Simulation summary

GGA-PBEsol gives Sc2VAsO8 (#82) an electron effective mass of 3.35 m_0.
vdW-DF2 predicts that Rb2SiH6 (#225) has an electron effective mass of 0.44 m_0.
SOGGA gives Fe2Pd3Pt2Ni (Amm2) (-3% uniaxial strain along [010]) a V/N of 13.2 A^3/atom.
GGA-PBEsol gives Cu8Ga (I4/mmm) (-1% uniaxial strain along [001]) a computed energy gap of 0.00 eV.
vdW-DF-cx gives NiGeO3 (#63) (remark: doubtful: it includes the strain energy of another functional's geometry) a formation energy per atom of -1.22 eV atom⁻¹.
PET-OMat-S (machine-learned potential) predicts that Cu4PtAl5 (P4/mmm) has a min. optical phonon freq. at Γ (imag. as negative) of 60.11 cm-1.
GGA-PBEsol gives InCuFe2Se4 (#121) a formation energy per atom of -0.20 eV atom⁻¹.
PET-OMat-S (machine-learned potential) predicts that Ti3Co3Ge2Si (#189) (remark: without LO-TO splitting) has a highest-frequency Γ mode without LO–TO splitting of 400 cm-1.
rev-vdW-DF2 predicts that GeSi9C2 (#156) has a formation energy per atom of 0.57 eV atom⁻¹.
HSE06 hybrid DFT predicts that chalcopyrite CdSnP2 (#122) (-1.5% (001) biaxial strain) has a computed direct band gap of 1.311 eV, a strain-induced change in total energy of 3.433 meV/atom and a mean in-plane stress σ∥ (positive = tensile) of -1.369 GPa. Measurements on unstrained CdSnP2 (I-42d) find a band gap of 1.17 eV.
HSEsol gives Sc6MgZnO2 (#225) a computed energy gap of 0.00 eV.
r2SCAN meta-GGA predicts that Li2LuMnSe4 (P2/m) has a density of electronic states g(E) within roughly 0.2 eV on either side of the Fermi level of 0.245 states/eV per atom, an electron spin polarization in an energy window around EF of 98.94 % and a max. atomic spin moment ms of 4.067 μ_B.
HSE06 hybrid DFT gives BaFeS2O8 (#164) (-0.75% uniaxial deformation along [0001]) a V/N of 14.6 A^3/atom.
HSE06 hybrid DFT gives AgInGeSe4 (I-4) a formation energy per atom of -0.46 eV atom⁻¹.
DFT-LDA gives CdBiI (#11) a reciprocal of the direction-averaged inverse hole effective mass of 0.342 m_0, a Hill shear modulus of 9.78 GPa, a Young's modulus E in the Hill approximation of 25.48 GPa and a VRH Poisson's ratio of 0.302.
DD-r2SCANH predicts that Sr3ZnO4 (Amm2) has a computed energy gap of 4.33 eV.